Calculated properties

When the (11-20) surface of ZrTiN2 in R-3m (6.2 Å film) is calculated with r2SCAN, the work function φ is 2.79 eV.

When the (001) surface of MnP-type IrSi in Pnma (12.5 Å film) is calculated with rVV10, the work function φ is 4.95 eV. In the lab, IrSi (Pnma) shows a work function of 5.08 eV (photoemission in UHV).

When the (11-20) face of AgCrS₂ in R3m, No. 160 (3.5 Å thin film) is calculated with vdW-DF-cx, the work function φ is 4.89 eV.

When the (11-20) face of CoCu in P-6m2, No. 187 (8.7 Å thin film) is calculated with r2SCAN, the work function φ is 4.49 eV.

When the (001) face of HfNb₂CN₂ in Immm, No. 71 (14.1 Å thin film) is calculated with PBE, the work function φ is 3.28 eV.

We ran PW91 on the (100) face of InBi in P4/nmm, No. 129 (12.4 Å thin film) and found that its work function φ is 4.01 eV.

We ran PBE on the (110) surface of HfTi3N4 in P4/mmm (4.3 Å film) and found that its work function φ is 2.80 eV.

We ran PBE+D3(BJ) on the N_C defect in a sheet of C (substitution level 1/32) and found that its work function φ is 3.48 eV.

We ran PBE on the (100) surface of ZrNiSi2 in Pmn21 (9.7 Å film) and found that its work function φ is 4.06 eV.

When the (100) face of TaVP₂ in Imm2, No. 44 (9.6 Å thin film) is calculated with PBEsol, the work function φ is 4.77 eV.

We ran PBE on the (11-20) face of W₂MoN₃ in P-6m2, No. 187 (4.3 Å thin film) and found that its work function φ is 4.05 eV.

When the (111) surface of Au in Fm-3m (11.8 Å film) is calculated with MS2, the work function φ is 5.25 eV. Measurements on the (111) surface of Au (Fm-3m) find a work function of 5.49 eV (fcc, (111) face, 78 K, STS dz/dV).

When a (100) film of Mg5ZnO6 (about 13 Å thick, with Cu for the outermost Mg) is calculated with WC, the work function φ is 5.44 eV.

We ran PBE on the (111) face of bcc Mo (6.4 Å thin film) and found that its work function φ is 3.94 eV. In the lab, it shows a work function of 4.36 eV (bcc, single crystal, (111) face).

We ran r2SCAN on a sheet of ScGeBiTe₄ in R3m, No. 160 (thickness of 2 layers) (remark: doubtful) and found that its work function φ is 6.03 eV.

We ran rev-vdW-DF2 on a sheet of NbSSe in R3m, No. 160 (thickness of 4 layers) (remark: doubtful) and found that its work function φ is 5.85 eV.

When the P_S defect (next to 3 Hf) in a sheet of Hf₂ZrS₆ (substitution level 1/18) is calculated with PBEsol, the work function φ is 6.20 eV.

We ran PBEsol on the (010) face of ordered Ta₀.₅Nb₀.₅ in Cmmm, No. 65 (13.9 Å thin film) and found that its work function φ is 4.71 eV.

We ran PBE on a (010) film of TiGe₂ (~11 Å thick, outermost Ge replaced by Al) and found that its work function φ is 4.42 eV.

When the (11-20) face of PdNiSi in P3m1, No. 156 (7.9 Å thin film) is calculated with r2SCAN, the work function φ is 4.88 eV.

We ran WC on the (010) face of Sn₂Sb₂Se₅ in Cm, No. 8 (8.9 Å thin film) and found that its work function φ is 4.74 eV.

We ran PBEsol on the (100) face of RbMnTe₂ in I-4m2, No. 119 (8.6 Å thin film) and found that its work function φ is 4.02 eV.

We ran LDA on a sheet of Nb₂CS₂ and found that its work function φ is 5.69 eV.

When a sheet of WVS₄ in Pmmn, No. 59 (1 monolayer) is calculated with LDA, the work function φ is 5.93 eV.